First-principles data

Within r²SCAN, the (101̄2) surface of Zr₆Ni₇Sn₆ (P3m1) (nonmagnetic calculation) is found to have a surface energy of 1.84 J m-2.
Within r²SCAN+rVV10, RbTi₂W₅Bi (P4/nmm) is found to have a mass per unit volume of 11.24 g cm⁻³, a signed distance to the hull of all other phases (positive above) of 89 meV atom⁻¹, a cohesive energy Ec of 6.22 eV per atom and an electronic DOS g(EF) of 0.62 per eV per atom.
CsBa₃O(N₃)₂F₃ (C2/m) was studied in r²SCAN+rVV10, where its bulk modulus K equals 36 GPa.
Within HSE, Na₁₀LiAl₁₁O₂₂ (Cm) is found to have a calculated minimum direct energy gap of 4.93 eV.
Within r²SCAN, NaLa₄AgO₈ (Cmmm) (nonmagnetic calculation) is found to have a mass per unit volume of 6.41 g cm⁻³ and a cohesive energy Ec of 5.92 eV per atom.
Y₇Cu₁₆ZnO₃₂ (P1) was studied in HSE, where its formation enthalpy equals -1.58 eV per atom.
Within r²SCAN, LiCu3Ti2O6 (C2/m) is found to have a self-trapping energy EST for electrons of 0.10 eV and a separation between the self-trapped electron level and the bottom of the conduction band of 0.53 eV.
Within r²SCAN+U, TiWO₂(PO₄)₂ (Pmn2₁) is found to have a formation enthalpy of -2.60 eV per atom.
Within r²SCAN, CoNiPt (P2/m) is found to have a total magnetic moment per atom of 1.07 μ_B/atom.
Within r²SCAN, NaLi4Ti10B24 (P6/mmm) is found to have a shear modulus of 62 GPa and a modulus of elasticity of 148 GPa.
Zn₅Al₁₈O₃₂ (R3m) was studied in HSE06 (on a learned potential's structures, which DFT didn't relax again where its forces were small, with any size correction from that potential's own relaxations, and in HSE06's lattice), where its HSE06 migration barrier of interstitial Cu along the lowest-energy path equals 2.68 eV.
Within GGA-PBEsol, β-tantalum (P4₂/mnm) is found to have a shear modulus of 62 GPa and a modulus of elasticity of 170 GPa. When Ta (Im-3m) is measured, the shear modulus is 69.04 GPa (polycrystal, averaged literature data, extrapolated to 0 K with empirical linear temperature law). When Ta (P42/mnm) is measured, the Young's modulus is 188 GPa (film, nanoindentation).
Within r²SCAN, Rb₃MnCr₄Sb₂O₁₄ (P1̄) is found to have a V/N of 15.4 Å³/atom.
Within r²SCAN, Nb3Fe3Al2 (C2/c) is found to have a calculated bandgap of 0.00 eV.
nickel pyrovanadate (Ni₂V₂O₇) (P2₁/c) was studied in r²SCAN+rVV10, where its shear modulus equals 61 GPa and its modulus of elasticity equals 156 GPa.
ordered Hf₂.₅Ti₀.₅Te₂ (Cmmm) was studied in r²SCAN+D4, where its total magnetic moment per atom equals 0.00 μ_B/atom.
Within r²SCAN+U, titanium dioxide (TiO₂) (C2/m) is found to have a calculated minimum direct energy gap of 3.29 eV. When TiO2 (anatase, I41/amd) is measured, the smallest direct gap is 3.5 eV.
Within DD-RSH-CAM with spin-orbit coupling, K₃SbO (P1) is found to have an offset of the lowest direct gap above the band gap calculated with DD-RSH-CAM of 0.13 eV.
LaBiAl₂O₆ (Pmc2₁) was studied in HSE, where its formation enthalpy equals -2.75 eV per atom.
Within HSE, MgBeTe₂ (Pna2₁) is found to have a formation enthalpy of -0.73 eV per atom.
Within r²SCAN+rVV10, ordered CaHg₀.₅Cd₀.₅Mo₂O₈ (P4̄) is found to have a mass per unit volume of 5.66 g cm⁻³, a signed distance to the hull of all other phases (positive above) of 7 meV atom⁻¹ and a cohesive energy Ec of 5.44 eV per atom.
Within r²SCAN+rVV10, LiRhCdSn (R3̄m) is found to have a shear modulus of 35 GPa and a modulus of elasticity of 95 GPa.
Mg₂AlSiSe₄ (P3̄m1) was studied in HSE, where its formation enthalpy equals -1.05 eV per atom.
Within r²SCAN, AgMgAuHfO₄ (Pmma) is found to have a total magnetic moment per atom of 0.00 μ_B/atom.